Simulation summary

We ran HSE06+D3 on Ti16Os3Cu3Te2 (space group C2/m, no. 12) and found that its volume is 15.1 Å³ per atom.

We ran r²SCAN+rVV10 on Cu3AlAs2 (space group P63/mmc, no. 194) and found that its net moment is 0.00 μB per atom.

When BiPtAlSe4 (space group Pnma, no. 62) is calculated with r²SCAN+rVV10, the volume is 25.7 Å³ per atom.

When AlSn3Sb3 (space group R3m) is calculated with r²SCAN+rVV10, the volume is 31.3 Å³ per atom.

When GdSc3O6 (space group Pc) is calculated with r2SCAN meta-GGA, the energy above competing phases is 50 meV/atom and the cohesive energy is 7.09 eV/atom.

We ran r2SCAN meta-GGA on LaInGa2O6 (space group P-31m) and found that its energy of formation is -2.20 eV per atom.

When Ni2O3 (space group R-3c, no. 167) is calculated with r²SCAN+U (remark: not an altermagnet), the spin polarisation of a current along its best direction is 0.00 %, the largest altermagnetic splitting is 0.00 eV and the mean altermagnetic splitting is 0.000 eV.

We ran r²SCAN+U on CoSc2ZrO6 (space group P1, no. 1) and found that its energy of formation is -3.34 eV per atom.

We ran r2SCAN meta-GGA on VNiC (space group Pmma, no. 51) (remark: the magnetic order is undecided) and found that its largest atomic moment is 0.80 μB, its magnetisation is 0.27 T, its size of the spin polarisation at Fermi level is 45 % and its lead of parallel spins over the best other order is 0.0 meV per magnetic atom.

When Mn3NbO6 (space group C2/c, no. 15) is calculated with r2SCAN meta-GGA, the largest atomic moment is 3.95 μB, the magnetisation is 0.00 T, the size of the spin polarisation at Fermi level is 0.00 % and the lead of parallel spins over the best other order is -14.5 meV per magnetic atom.

We ran r2SCAN meta-GGA on the (011) surface of Y6Fe3Ni (space group Amm2) and found that its surface energy is 1.08 J/m².

When CrAl2 (space group Cmcm, no. 63) is calculated with r2SCAN meta-GGA, the largest atomic moment is 2.95 μB, the magnetisation is 0.00 T, the size of the spin polarisation at Fermi level is 0.00 % and the lead of parallel spins over the best other order is -93.5 meV per magnetic atom.

When Cs2TlMnCl6 (space group P4/mmm, no. 123) is calculated with r²SCAN+rVV10, the bulk modulus is 31 GPa.

We ran r2SCAN meta-GGA on Sr4Ni3C5 (space group C2/m, no. 12) (NM calculation) and found that its density is 4.31 g/cm³ and its cohesive energy is 5.09 eV/atom.

When CsFeBP3O11 (space group Pnma, no. 62) is calculated with r²SCAN+U, the net moment is 0.00 μB per atom.

We ran r2SCAN meta-GGA on NdMnGe (space group P4/nmm, no. 129) and found that its shear modulus is 54 GPa and its Young's modulus is 131 GPa.

When MgNb (space group P-1, no. 2) is calculated with r2SCAN meta-GGA, the volume is 20.3 Å³ per atom.

We ran r²SCAN+rVV10 on rock-salt GeSe (space group Fm-3m) and found that its volume is 21.9 Å³ per atom. When GeSe (Pnma) is measured, the volume is 22.91 Å³/atom (diffraction).

When CuNiF7 (space group P-1) is calculated with r²SCANh, the largest atomic moment is 1.24 μB, the magnetisation is 0.00 T and the lead of parallel spins over the best other order is -8 meV per magnetic atom.

When Tl2OsCOBr2F3 (space group P21/c, no. 14) is calculated with r²SCAN+rVV10, the shear modulus is 7 GPa and the Young's modulus is 19 GPa.

When Li3Nd3Sb4 (space group R3m) (no spin) is calculated with r²SCAN+rVV10, the energy of formation is -1.02 eV per atom.

We ran r²SCAN+rVV10 on Y2TiO5(O2) (space group P21/m, no. 11) (remark: the magnetic order is undecided) and found that its net moment is 0.10 μB per atom.

We ran r²SCAN+U on FeScRuO5 (space group P21/c, no. 14) and found that its calculated least direct gap is 0.44 eV.

When Li4NbO5 (space group P-1) is calculated with r2SCAN meta-GGA, the energy above competing phases is 95 meV/atom.

When Co2Te3 (space group R-3, no. 148) is calculated with r²SCAN+rVV10, the bulk modulus is 72 GPa.

We ran r2SCAN meta-GGA on YbZnCl5 (space group P-1) and found that its calculated least direct gap is 0.69 eV.

When Ca2La3Ge5 (space group C2221, no. 20) is calculated with r2SCAN meta-GGA, the net moment is 0.00 μB per atom.

We ran r2SCAN meta-GGA on RbN2 (space group Immm, no. 71) and found that its density is 2.90 g/cm³, its cohesive energy is 3.64 eV/atom and its states at Fermi level is 0.413 per eV per atom.

We ran r2SCAN meta-GGA on Pu5AgHg2 (space group Pn-3m, no. 224) and found that its volume is 24.9 Å³ per atom.

When AlSi6 (space group C2/c, no. 15) is calculated with r2SCAN meta-GGA, the calculated band gap is 0.00 eV.

We ran r²SCAN+rVV10 on Cu2BeGeSe4 (space group I-4, no. 82) and found that its energy of formation is -0.45 eV per atom.

When Hf2NbO6 (space group P21/c, no. 14) is calculated with r2SCAN meta-GGA, the energy of formation is -3.44 eV per atom.